Simulation summary

Crystal; Symmetry; Case; measured; Theory; Remark; Result
HfMoCN; P3m1; (112̄0) surface, thickness t = 4.5 Å; -; PBE; -; "mean nearest-neighbour distance 2.084 angstrom; vertical distance between the film's topmost and bottommost nuclei 3.053 angstrom; shortest interatomic distance d_min 2.022 angstrom"
LiInO₂ (lithium indate); I4₁/amd; (001) surface, thickness t = 9.5 Å; LiInO2 (I41/amd): optical gap = 4.0 eV (from a Tauc plot, at an unstated temperature, by diffuse reflectance, on a powder); PBE; -; calculated band gap 1.07 eV
rhombohedral germanium monotelluride; -; (112̄0) surface, thickness t = 8.4 Å; bulk GeTe (R3m): optical gap = 0.8 eV (crystalline, approximate absorption edge, probably Burstein-shifted above the true gap); HSE06@PBE; -; calculated band gap 1.13 eV
diamond cubic Si; Fd-3m; (311) surface, 9.8 Å film, hydrogen-capped; -; WC; -; ionization potential 4.90 eV
3R-molybdenum(IV) sulfide; R3m; two-dimensional crystal, 3-layer slab; MoS2 (2H monolayer, P63/mmc): ionisation energy = 6.02 eV (monolayer, UPS); rev-vdW-DF2; doubtful; ionization potential 5.54 eV
Al4GeO8; C2/m; -; -; LAK; doubtful: it includes the strain energy of another functional's geometry; enthalpy of formation -3.00 eV atom⁻¹
Ti3GaAl2; P2/m; (001) surface, 6.9 Å film; -; LDA; -; work function φ 4.55 eV
α-rhodium sesquioxide; -; -; Rh2O3 (III, Pbca): band gap = 1.2 eV; HSE06; -; calculated smallest valence-to-conduction band gap at the same k-point 2.684 eV